ZrRuAl$_{2}$ in Cmcm, orthorhombic by PBEsol+DMFT → largest lasting moment of a d shell in the paramagnet 0.093 μB, largest instantaneous moment of a d shell 1.423 μB, mass enhancement of the quasiparticles 1.052
2H-zinc selenide by r2SCAN+D3(BJ) → volume 22.4 Å³/atom; vs experiment: volume 22.39 Å³/atom (diffraction)
SrCu$_{2}$ in Fd$\bar{3}$m, cubic by optPBE-vdW → density of states within about 0.2 eV of the Fermi level 0.612 states/eV per atom
aluminum tetraoxycarbide in Cmc2$_{1}$, orthorhombic, +2.25% uniaxial strain along [001], other dimensions held by PBEsol+D3 → calculated band gap 3.66 eV
Cs$_{4}$LiI$_{5}$ in R$\bar{3}$m, rhombohedral by r²SCAN → calculated smallest direct gap 4.186 eV
Sc$_{2}$CuAgSn$_{2}$S$_{6}$ in Cm, monoclinic, +2% uniaxial strain along [100] by GW (G₀W₀@r2SCAN) → calculated smallest direct gap 2.433 eV
LaNiSn in P4/nmm, tetragonal by PBEsol → density 7.940 g/cm³, mean distance to the nearest neighbour 2.689 Å, lattice constant a 4.458 Å, lattice constant c 6.657 Å, mean distance from the Sn site to its 4 nearest neighbours 2.617 Å
beryllium acetylide in P4$_{2}$/mnm, tetragonal by evGW0@r2SCAN → calculated band gap 3.22 eV